Q: What does DFT-HSE06 give for AgNi2Pd4Co (P4mm)?
A: The magnetic moment is 0.7 μB/atom.

Q: What does DFT-PBEsol give for SrBa2I6 (P-62m)?
A: The electron band mass is 0.48 m_0.

Q: What does DFT-PBEsol give for AuUSb2 (P4/nmm) (biaxially strained by +1% in the (001) plane)?
A: The (001) out-of-plane strain is -0.973 %.

Task: estimate the DFT-r2SCAN result for La3B2C2N2 (C2/m) (biaxially strained by +1% in the (100) plane).
Answer: cell volume per atom 16 Å³/atom

Q: What does PET-MAD-S 1.6 (machine-learned potential) give for Sc5Si4 (C2/m)?
A: The compression modulus is 86 GPa.

Q: What does MACE-MPA-0 (machine-learned potential) give for CaAs (P-62m) (+0.5% strain applied along the [0001] axis)?
A: The cell volume per atom is 27 Å³/atom.
Experimentally, unstrained CaAs (P-62m) has a volume of 26.39 Å³/atom (diffraction).

Q: What does rev-vdW-DF2 give for Ti3ZrSe6Te2 (P3m1)?
A: The cell volume per atom is 24 Å³/atom.

Q: What does DFT-PBEsol give for Cd6Au (R-3) (on the lattice of Cd6Cu)?
A: The compression modulus is 71 GPa.

Q: What does DFT-r2SCAN give for Pb3MgS4 (Pmm2)?
A: The formation energy is -0.9 eV per atom.

Q: What does rVV10 give for TaPt2Se3Te3 (Cm)?
A: The cell volume per atom is 26 Å³/atom.

Q: What does rMS-RPBEl give for AuCr4GeC2 (P-6m2)?
A: The calculated band gap is 0.0 eV.

Q: What does PET-OMat-S (machine-learned potential) give for CoMgLi2N2 (R3m) (remark: not the ground state)?
A: The cell volume per atom is 10 Å³/atom.

Task: estimate the mBEEF result for In2MgO4 (Cmce).
Answer: directional harmonic mean hole mass ⟨1/mh*⟩⁻¹ 0.771 m_0

Q: What does DFT-r2SCAN give for Al?
A: The cell volume per atom is 16 Å³/atom.
Measurements on Al (Fm-3m) find a volume of 16.41 Å³/atom (diffraction).

Task: estimate the DFT-r2SCAN result for ilmenite-type TiNiO3 (+2% [0001] uniaxial strain, lateral dimensions fixed).
Answer: largest on-site spin moment 1.652 Bohr magnetons, strain energy 3.163 meV/atom and applied uniaxial stress (σ > 0 for tension) 5.573 GPa
In the lab, unstrained TiNiO3 (R-3) shows an ordered moment of 2.25 μB (for Ni).

Task: estimate the DFT-r2SCAN result for a two-dimensional crystal of MoNbS4.
Answer: work function Φ 6.2 eV